γ-SnF2 (P41212), (001) surface, 6.1 Å film by PBEsol => computed band gap E$_g$ 2.9 eV
(100)-oriented ZrNiSi$_2$ surface (Pmn2$_1$, orthorhombic), 5.8 Å thick film by PBEsol => DOS within ~0.2 eV of E$_F$ 0.650 states/eV per atom
NbWMo (P3m1, trigonal), substitutional Ag on the Mo site (Ag$_{Mo}$), Ag doping level: 25% by rSCAN => DOS within ~0.4 eV of E$_F$ 0.688 states/eV per atom
(001)-oriented Pd$_3$Ni surface (C2/c, monoclinic), 6.6 Å thick film by r2SCAN => work function 5.0 eV
TiV$_3$Pd$_4$Si$_4$ (Pm, monoclinic) by PBEsol => average nearest-neighbor distance around Pd (CN = 4) 2.405 Å
AgAlTe2 (I-42d) by r2SCAN => cell volume per atom 31 Å3/atom [experimental value: volume = 29.31 Å³/atom (diffraction)]
Sn$_2$SiGeO$_8$ (P1, triclinic) by PW91 => computed band gap E$_g$ 2.8 eV
InAl2P3 (P3m1), (11-20) surface, 8.0 Å film by PBEsol+D3(BJ) (remark: doubtful: it includes the strain energy of another functional's geometry) => surface energy per unit area 1.1 J/m²
SrRu2As2 (I4/mmm), (100) surface, 6.2 Å film by PBE (remark: doubtful: it includes the strain energy of another functional's geometry) => surface energy per unit area 1.3 J/m²
In$_8$AsPSb$_6$ (Imm2, orthorhombic) by r2SCAN => crystal density 5.498 g/cc, average nearest-neighbor distance 2.723 Å, a 9.074 Å, b lattice parameter 9.088 Å, unit cell dimension c 12.86 Å, average nearest-neighbor distance around As (CN = 4) 2.707 Å
(100)-oriented LiYAlSi$_2$ surface (Imm2, orthorhombic), 4.0 Å thick film by PBEsol (remark: doubtful: it includes the strain energy of another functional's geometry) => surface energy per unit area 1.1 J/m²
Zr$_3$CN (R$\bar{3}$, rhombohedral), neutral interstitial C (C$_{i}$), 30-atom host supercell, chemical potentials taken from the elemental phases by PET-OMat-S (machine-learned potential) => E$_{form}$ -1.3 eV
Ba2ZrHfO6 (P4/mmm) by r2SCAN (remark: doubtful) => harmonic mean of the directional hole effective masses 1.279 m₀
WAs$_2$ (tungsten diarsenide) (C2/m, monoclinic), (100) face, 15.8 Å thick film by MACE-MPA-0 (machine-learned potential) => surface energy per unit area 1.3 J/m²
NaLiPt$_4$ (F$\bar{4}$3m, cubic), neutral Pt-on-Li antisite (Pt$_{Li}$), 24-atom host supercell, chemical potentials taken from the elemental phases by PBE => E$_{form}$ 2.7 eV
Ba3Sr2Ta2Nb2O15 (P3m1) by r2SCAN => electron effective mass m* 0.84 m₀
(110)-oriented Ti$_4$CN$_3$ surface (P4/mmm, tetragonal), 8.5 Å thick film by LDA => work function 3.4 eV
Hf4CN (Cmmm), (010) surface, 11.4 Å film by PBE => computed band gap E$_g$ 0.0 eV
WTe$_2$ (tungsten(IV) telluride) (R3m, rhombohedral) by GW (G₀W₀@PBE) => computed band gap E$_g$ 1.1 eV [experimental value: WTe2 (1T' monolayer, Pmn21): band gap = 0.06 eV (monolayer, film, ARPES)]
MgZnCd$_8$Se$_{10}$ (Pm, monoclinic) by TPSS => harmonic mean of the directional hole effective masses 0.237 m₀, mixing energy relative to MgCd$_4$Se$_5$ and ZnCd$_4$Se$_5$ in the Cm structure 0.003 meV per atom
CdZn$_4$S$_5$ (R3m, rhombohedral) by PBEsol => a 3.842 Å, unit cell dimension c 47.48 Å, crystal density 4.386 g/cc, average nearest-neighbor distance 2.333 Å, shortest interatomic distance 2.308 Å
rutile VO2 (P42/mnm), F substituting for O, 12.5% F by HSE06+D3(BJ)-ATM => net magnetic moment of the simulation cell (spin only) 5 μ_B, maximum atom-resolved spin moment 1.122 μ_B
Pt2TeS3 (P-3m1) by rVV10 => cell volume per atom 22 Å3/atom
kalsilite KAlSiO$_4$ (P31c, trigonal), substitutional Ga on the Si site (Ga$_{Si}$), 1 of 6 replaced by r2SCAN => a 5.200 Å, unit cell dimension c 8.814 Å, mean distance between the dopant and its 4 nearest neighbours 1.821 Å, change in average atomic volume 2.346 %
K (Im-3m) by PET-OMat-S (machine-learned potential) => cell volume per atom 73 Å3/atom [experimental value: volume = 72.23 Å³/atom (78 K, diffraction)]
3R-MoS2 (R3m), sheet, 3 layers by LAK => harmonic mean of the directional hole effective masses 0.814 m₀
Y$_2$Sc$_2$AlN$_5$ (Cm, monoclinic) by HSE06 => computed widest gap in the density of states around E$_F$ 1.448 eV, computed E$_{LUMO}$ − E$_{HOMO}$ 1.448 eV
SnPt$_2$S$_6$ (C2/m, monoclinic), freestanding sheet, 2 ML by rev-vdW-DF2 => cleaving energy 0.3 J/m²
BiInBr6, neutral Bi vacancy in a sheet, under +2.4% of biaxial strain in its plane, 32-atom cell by PBEsol => separation of the outermost nuclei along the surface normal 3.291 Å, mean radial displacement of the defect's first coordination shell (positive outward) -0.329 Å, maximum displacement of a host atom from its unrelaxed position 0.422 Å
A15 Mo$_3$Al by LDA => DOS within ~0.4 eV of E$_F$ 0.425 states/eV per atom
WMoSi$_4$ (Cmmm, orthorhombic), neutral W-on-Mo antisite (W$_{Mo}$), 36-atom supercell by PBEsol => mean radial displacement of the defect's first coordination shell (positive outward) 0.003 Å, maximum displacement of a host atom from its unrelaxed position 0.004 Å
Fe$_6$PtSi (P4/mmm, tetragonal) by PBE => DOS within ~0.4 eV of E$_F$ 0.855 states/eV per atom, degree of spin polarisation around E$_F$ -28.55 %, maximum atom-resolved spin moment 2.660 μ_B